DFT results

At the DFT (PBE) level, Li2TaNbSe6 (R3) (remark: doubtful: it includes the strain energy of another functional's geometry) shows an enthalpy of formation of -0.82 eV/atom.
At the DFT (PBEsol) level, Cu2BaO2 (No. 141) shows an enthalpy of formation of -1.36 eV/atom.
According to PET-OMat-S (machine-learned potential), Ti2Pt2AlP (No. 160) has an enthalpy of formation of -0.88 eV/atom.
At the PET-OMat-S+D3(BJ) (machine-learned potential) level, Al8Se5S3 (No. 6) shows an enthalpy of formation of -0.74 eV/atom.
At the r2SCAN meta-GGA level, In2NP (No. 31) shows an enthalpy of formation of -0.10 eV/atom.
According to LAK, Co2PdNi (No. 187) (remark: doubtful: it includes the strain energy of another functional's geometry) has an enthalpy of formation of 0.11 eV/atom.
At the PBE+U level, CdNi2Nb2O9 (No. 36) shows an enthalpy of formation of -1.98 eV/atom.
At the DFT (PBE) level, lead aluminate (No. 40) shows an enthalpy of formation of -2.51 eV/atom.
According to PET-OMAD-S (machine-learned potential), BiSbSe3 (Cm) (remark: doubtful: it includes the strain energy of another functional's geometry) has an enthalpy of formation of -0.27 eV/atom.
According to BLYP, Hf3Ti5N8 (No. 47) (remark: doubtful: it includes the strain energy of another functional's geometry) has an enthalpy of formation of -1.64 eV/atom.
According to PBE+D3, Al5P2As3 (R3m) has an enthalpy of formation of -0.56 eV/atom.
According to LAK, Ta3CN2 (P-3m1) (remark: doubtful: it includes the strain energy of another functional's geometry) has an enthalpy of formation of -0.67 eV/atom.
At the MACE-MPA-0 (machine-learned potential) level, InGa4N5 (No. 82) shows an enthalpy of formation of -0.40 eV/atom.
At the DFT-LDA level, SbB7N8 (No. 44) (remark: doubtful: it includes the strain energy of another functional's geometry) shows an enthalpy of formation of -0.54 eV/atom.
According to PET-OMat-S (machine-learned potential), Ta3VC4 (No. 12) has an enthalpy of formation of -0.58 eV/atom.
At the MACE-MPA-0 (machine-learned potential) level, TlAsGe2N4 (No. 82) shows an enthalpy of formation of 0.40 eV/atom.
At the PET-OMat-S (machine-learned potential) level, KSbSTe (No. 25) (remark: doubtful: it includes the strain energy of another functional's geometry) shows an enthalpy of formation of -0.37 eV/atom.
At the DFT (PBEsol) level, HfSiSe4 (No. 115) shows an enthalpy of formation of -0.51 eV/atom.
At the DFT (PBE) level, Sc5InN6 (No. 123) (remark: doubtful: it includes the strain energy of another functional's geometry) shows an enthalpy of formation of -1.51 eV/atom.
At the MACE-MPA-0 (machine-learned potential) level, Mg5ZnO6 (No. 123) shows an enthalpy of formation of -2.60 eV/atom.
At the DFT (PBEsol) level, SnWO5 (Pmm2) shows an enthalpy of formation of -1.80 eV/atom.
According to PBE+D3(BJ), MgZnO2 (P3m1) has an enthalpy of formation of -2.03 eV/atom.
According to DFT (PBE), Hf2ZrTiO8 (No. 115) (remark: doubtful: it includes the strain energy of another functional's geometry) has an enthalpy of formation of -3.24 eV/atom.
According to optB88-vdW, B2NSb (No. 187) has an enthalpy of formation of 1.55 eV/atom.
At the DFT (PBEsol) level, Li2VSe2 (No. 115) shows an enthalpy of formation of -0.76 eV/atom.
In experiments on ZnSiO3 (phase not stated), the formation enthalpy is -1260 kJ/mol (298 K). According to DFT (PBEsol), zinc metasilicate (No. 44) (space group Cm before optimization) has an enthalpy of formation of -2.14 eV/atom.
According to DFT-LDA, BaSrOS (No. 123) has an enthalpy of formation of -2.38 eV/atom.
At the SevenNet-l3i5 (machine-learned potential) level, HfGe2SiO8 (No. 47) shows an enthalpy of formation of -2.24 eV/atom.
In experiments on Ta3N5 (Cmcm), the formation enthalpy is -849.8 kJ/mol, or -1.101 eV/atom (powder, high-temperature oxide melt drop solution calorimetry). According to SevenNet-l3i5 (machine-learned potential), orthorhombic tantalum(V) nitride has an enthalpy of formation of -1.10 eV/atom.
In experiments on WN (P-6m2), the formation enthalpy is -24.5 kJ/mol (δ, WC-type, 298 K). According to SevenNet-0 (machine-learned potential), δ-tungsten mononitride has an enthalpy of formation of -0.21 eV/atom.
According to PBE+U, Sr4LaV5O15 (C2/m) has an enthalpy of formation of -2.99 eV/atom.
At the DFT (PBEsol) level, PdNiGe2 (P21/m) shows an enthalpy of formation of -0.43 eV/atom.